DFT results

La$_{2}$S$_{2}$Te [Immm, orthorhombic] by DD-r2SCANH => calculated smallest direct gap 3.565 eV
Ge2BiSbSe5 [Cm], +1% uniaxial strain along [100], other dimensions held by evGW@r2SCAN => calculated smallest direct gap 0.517 eV
Ni2In-type CaF2 [P63/mmc] by sX-LDA => calculated smallest direct gap 8.374 eV [expt.: CaF2 (Fm-3m): smallest direct gap = 12.1 eV (far-UV reflectance)]
InGa$_{3}$PSb$_{3}$ [Pmm2, orthorhombic] by HSE06 hybrid DFT => calculated smallest direct gap 0.520 eV
RbTlO2 [R3m] by DFT-LDA => calculated smallest direct gap 0.946 eV
Bi$_{4}$O$_{7}$ [P$\bar{1}$, triclinic], biaxial ε$_{∥}$ = +3%, (100) plane by DFT (PBEsol) => calculated smallest direct gap 1.279 eV [expt.: unstrained Bi4O7 (P-1): band gap = 1.82 eV (powder, UV-vis diffuse reflectance)]
Ca3WO6 [C2/m], +3% uniaxial strain along [100] by AK13 => calculated smallest direct gap 3.714 eV
InGaB$_{3}$P$_{5}$ [Cm, monoclinic] by r2SCAN+SOC => calculated smallest direct gap 0.648 eV
PNO [I2$_{1}$2$_{1}$2$_{1}$, orthorhombic], biaxial ε$_{∥}$ = -2%, (010) plane by DFT (PBEsol) => calculated smallest direct gap 5.500 eV
Be$_{2}$Zn$_{4}$S$_{2}$TeSe$_{3}$ [C2, monoclinic] by MN12-SX => calculated smallest direct gap 2.725 eV
Sn$_{3}$Ge$_{2}$SiN$_{8}$ [R3m, rhombohedral] by HSE06 hybrid DFT => calculated smallest direct gap 2.025 eV, hole mass (harmonic mean over directions) 0.629 m_e, shear modulus (Hill average) 154.6 GPa, Young's modulus (Hill average) 379.8 GPa, elastic constant C11 453.9 GPa, elastic constant C12 128.0 GPa
KCdSb [P6$_{3}$/mmc, hexagonal] by HSE06 hybrid DFT => calculated smallest direct gap 0.726 eV